Calculated properties

Compound	Space group	experiment	Functional	Result
Ti2Cu2O5	C2/m	-	HSE	computed Eg^dir 2.46 eV; density 4.70 g/cc; energy above the convex hull of competing phases 28 meV atom⁻¹
NaYVO4	P-421m	-	r2SCAN+U	density 4.45 g/cc; energy above the convex hull of competing phases 24 meV atom⁻¹
CsGaTe2	C2/c	volume 38.40 Å³/atom (diffraction)	r2SCAN+rVV10	volume 39 Å³/atom
Li2Y2Co15	P1	-	r²SCAN	volume 13 Å³/atom